According to MS2, K2CaH2I2 (P4/mmm) (remark: doubtful: it includes the strain energy of another functional's geometry) has an enthalpy of formation of -1.1 eV per atom.

According to AM05, La2BiTiO6 (Fm-3m, #225) (remark: doubtful: it includes the strain energy of another functional's geometry) has an enthalpy of formation of -2.4 eV per atom.

At the PBE level, t-Te shows a shear modulus (VRH average) of 14.66 GPa, a polycrystalline Young's modulus (Hill) of 35.58 GPa, a single-crystal elastic constant C11 of 28.79 GPa, a single-crystal elastic constant C12 of 6.94 GPa and a single-crystal elastic constant C13 of 19.63 GPa. When it is measured, the shear modulus is 15.7 GPa (A8), the Young's modulus is 41 GPa, the C11 is 32.6 GPa (at room temperature, on a single crystal), the C12 is 9 GPa (single crystal, 293 K, ultrasonic) and the C13 is 24.9 GPa (single crystal).

According to PET-OMat-S (machine-learned potential), TiCoCu (Imma, #74) (remark: without LO-TO splitting) has a highest-frequency Γ mode without LO–TO splitting of 386 cm^-1.

According to PBE, BaAl2ZrO6 (P4/mmm, #123) has an enthalpy of formation of -2.9 eV per atom.

At the PBE+D3(BJ) level, rhombohedral Sb2Se3 (R-3m) (remark: without LO-TO splitting) shows a highest-frequency Γ mode without LO–TO splitting of 206 cm^-1. In experiments on Sb2Se3 (orthorhombic Pbnm, Pnma), the highest zone-centre phonon is 213.3 cm⁻¹ (single crystal, Raman spectroscopy).

At the PBE level, ω-Zr (P6/mmm, #191) shows a single-crystal elastic constant C13 of 47.43 GPa, a single-crystal elastic constant C33 of 196.5 GPa, a single-crystal elastic constant C44 of 33.55 GPa, a Hill-averaged Poisson ratio of 0.297, a longitudinal wave speed cL in a polycrystal of 4.868 km/s and a vt (polycrystal) of 2.615 km/s. Measurements on it find a Poisson's ratio of 0.311 (ultrasonic velocities), a longitudinal speed of sound of 4.996 km/s (polycrystal, ultrasonic interferometry at about 7-11 GPa) and a transverse speed of sound of 2.616 km/s (polycrystal, ultrasonic interferometry at about 7-11 GPa).

At the WC level, V2Ir3Cu3 (P-4m2, #115) shows a total magnetic moment per atom of 0.2 Bohr magnetons per atom.

At the PBEsol level, Sn2C3Si3 (P3m1) shows an enthalpy of formation of 1.2 eV per atom.

At the PBE level, hcp Re (P63/mmc) shows a density of states N(E) averaged over approximately EF ± 0.2 eV of 0.872 states/eV per atom and an average vF of 5.343 10⁵ m/s.

At the r2SCAN level, Mo (P63/mmc) shows an average volume per atom of 16 Å3/atom. As measured, Mo (Im-3m) has a volume of 15.59 Å³/atom (diffraction).

According to PBEsol, matlockite PbFCl ((001) in-plane biaxial strain of -1.5%) has an average volume per atom of 20 Å3/atom. In the lab, unstrained PbFCl (P4/nmm) shows a volume of 20.40 Å³/atom (diffraction).

According to PBEsol, BaNi2As2 (C2/m) has an average volume per atom of 19 Å3/atom.

At the PBE level, C15 ScAl2 (Fd-3m) (+0.75% uniaxial strain along [111]) shows an average volume per atom of 18 Å3/atom.

According to r2SCAN, PdPt2Co3O6 (C2/m, #12) (4 GPa) has an average volume per atom of 10 Å3/atom.

At the PBE level, CoCuAl2 (Fm-3m) (on the lattice of RhCuAl2) shows a mean nearest-neighbor separation of 2.604 Å and a ⟨d⟩ from the Co site to its 8 NNs of 2.604 Å.

According to GW (G0W0@PBE), ordered Ge0.25Si0.75 (C2/m, #12) has a calculated min. direct gap of 1.311 eV.

According to HSE06@PBE, SnZnO2 (P4mm, #99) has a calculated min. direct gap of 2.492 eV.

According to PBEsol, cubic BaZrO3 (Pm-3m) (+1% biaxial strain in the (110) plane) (remark: without LO-TO splitting) has a highest-frequency Γ mode without LO–TO splitting of 495 cm^-1. In experiments on unstrained BaZrO3 (cubic perovskite, Pm-3m), the highest zone-centre phonon is 516 cm⁻¹ (single crystal, infrared reflectivity with Kramers-Kronig analysis).

At the PBE+D3(BJ) level, TaSe2 (P63/mmc, #194) (at the lattice parameters of TaS2) shows a ρλ figure of merit for c-axis transport of 29.61 10⁻¹⁶ Ω m².

At the RPBE level, TaSi (Fm-3m, #225) shows an average volume per atom of 17 Å3/atom.

According to PBEsol, CoNi2Si6 (Immm, #71) ((001) in-plane biaxial strain of -2.4%) has a density of states N(E) averaged over approximately EF ± 0.2 eV of 0.137 states/eV per atom.

At the revTPSS level, W2RuAl5 (P4/mmm, #123) shows a density of states N(E) averaged over approximately EF ± 0.2 eV of 0.559 states/eV per atom.

According to revPBE, K4Cd2CS2 (P4/mmm, #123) (0.5 GPa) has a density of states N(E) averaged over approximately EF ± 0.2 eV of 0.537 states/eV per atom.